DFT results

MgZnSi2O6 [R3], -3.6% uniaxial strain along [11-20] by DFT-PBEsol => average volume per atom 8.8 Å3/atom
hexagonal ordered Co2Ge0.5Si0.5 [P-6m2, No. 187], pressurized to 6 GPa by PET-OMAD-S (machine-learned potential) => average volume per atom 10.4 Å3/atom
rhombohedral strontium mercury fluoride (SrHgF3) [R3c, No. 161] by DFT (r2SCAN) => average volume per atom 18.8 Å3/atom
CoPd [P-6m2], +0.75% uniaxial strain along [0001] by DFT (r2SCAN) => average volume per atom 13.2 Å3/atom
orthorhombic Al2In2N3P [Pmm2, No. 25], biaxial ε∥ = +0.75%, (001) plane by PET-OMAD-S (machine-learned potential) => average volume per atom 14.9 Å3/atom
monoclinic Ru2FeNi intermetallic [C2/m, No. 12], biaxial ε∥ = -2.4%, (001) plane by DFT-PBEsol => average volume per atom 11.8 Å3/atom
cubic BiSe (bismuth monoselenide) [Fm-3m, No. 225], pressurized to 1 GPa by PET-OMat-S (machine-learned potential) => average volume per atom 28.7 Å3/atom; vs experimental value: BiSe (Fm-3m) at ambient pressure: volume 26.87 Å³/atom (diffraction)
B1 niobium(IV) carbide by DFT-PBE => average volume per atom 11.2 Å3/atom; vs experimental value: volume 11.16 Å³/atom (diffraction)